compound  space group  case  observed  method  remark  maximum zone-center phonon frequency (no LO-TO splitting) [1/cm]
wurtzite ZnS  -  +1.2% shear strain between [11-20] and [1-100]  unstrained ZnS (F-43m): highest zone-centre phonon = 277.5 cm⁻¹ (16 K, Raman scattering)  Stillinger-Weber (force field)  without LO-TO splitting  474
InS  -  2D form, +1.5% biaxial strain in its plane  -  DFT-PBEsol  without LO-TO splitting  281
Mg3ZnO4  Cmmm  -3% biaxial strain in the (001) plane  -  PBEsol+D3(BJ)  without LO-TO splitting  610
ZrTa₆C₇  #71  -  -  PET-OMAD-S (machine-learned potential)  without LO-TO splitting  670
MoSeTe  #186  -  -  PBE+D3(BJ)  without LO-TO splitting  321
ZnMgO₂  #160  -  -  DFT-PBEsol  without LO-TO splitting  542
AgMo  #65  -2.4% uniaxial strain along [100]  -  MACE-MPA-0 (machine-learned potential)  without LO-TO splitting  170
TiS₂  #164  -  -  GFN1-xTB (tight binding)  doubtful: it relaxed to a cell whose proportions differ from the given one's by over 8%; without LO-TO splitting  312